Calculated properties

crystal; symmetry; case; method; result; experiment
Ag2CdSnS2Se2; Fmm2; -; r2SCANh; computed smallest direct gap 0.920 eV; -
InAl2P2Bi; I-4m2; -; LDA; computed smallest direct gap 0.467 eV; -
rhombohedral boron nitride; -; at 4.5 GPa; sX-LDA; computed smallest direct gap 5.947 eV; BN (hexagonal layered, P63/mmc): smallest direct gap 6.36 eV (film, 300 K, photocurrent excitation spectroscopy)
InScN2; P3m1; -4.5% uniaxial strain along [1-100], other dimensions held; r2SCANh; computed smallest direct gap 2.454 eV; -
CdPdF6; R-3; -; evGW0@r2SCAN; computed smallest direct gap 5.620 eV; -
CaKAs; P4/nmm; on the lattice of KCaP; HSE06; computed smallest direct gap 2.548 eV; -
CdBeO2; I-42d; -1% uniaxial strain along [100]; GLLB-SC; computed smallest direct gap 3.094 eV; -
BiBa2K2Sb; P-4m2; -; HSE06; computed smallest direct gap 1.467 eV; -
AlInB2N4; Pmm2; -; AM05; computed smallest direct gap 2.376 eV; -
zinc-blende CdTe; F-43m; +2.25% shear strain between [110] and [001]; sX-LDA; computed smallest direct gap 1.118 eV; unstrained CdTe (cubic, F-43m): band gap 1.44 eV (direct)
Cd3Mg2S5; R-3m; +2% biaxial strain in the (10-10) plane, other dimensions held; SCAN0; computed smallest direct gap 3.308 eV; -
wurtzite aluminium arsenide; P63mc; at 2 GPa; PBEsol; computed smallest direct gap 1.790 eV; AlAs (cubic, F-43m) at ambient pressure: smallest direct gap 2.95 eV
HfSn3S7Se; P3m1; -; mTASK; computed smallest direct gap 2.225 eV; -
AlGa3In2Sb6; P3m1; -; HSE06; computed smallest direct gap 0.370 eV; -
MgZn2WO6; R3; -; LDA; computed smallest direct gap 2.852 eV; -
silver aluminum diselenide (AgAlSe2); P-4m2; -; GW (G₀W₀@HSE06); computed smallest direct gap 2.185 eV; AgAlSe2 (I-42d): band gap 2.7 eV (powder, diffuse reflectance)
tellurium (Te); P3121; at 0.5 GPa; HSE06; computed smallest direct gap 0.834 eV; Te (P3121) at ambient pressure: band gap 0.33 eV
BeSrPH; P3m1; -; r2SCAN0; computed smallest direct gap 3.992 eV; -
CaZrGeO5; C2/c; -0.8% biaxial strain in the (001) plane; DD-RSH-CAM; computed smallest direct gap 7.513 eV; -
β-Y2Si2O7; C2/m; +1.5% biaxial strain in the (100) plane, other dimensions held; M05-2X; computed smallest direct gap 9.477 eV; -
PdV2SrO8; P-3; -; HSE06; computed smallest direct gap 3.578 eV; -
AlSiO3; P-31m; -; HSE06; "computed smallest direct gap 7.188 eV; hole mass (harmonic mean over directions) 0.790 m_e"; -
InAuS2; P-4m2; -; HSE06; "computed smallest direct gap 0.309 eV; hole mass (harmonic mean over directions) 0.142 m_e"; -
BaIn2Te4; P4/nbm; -; r2SCAN50; computed smallest direct gap 3.681 eV; -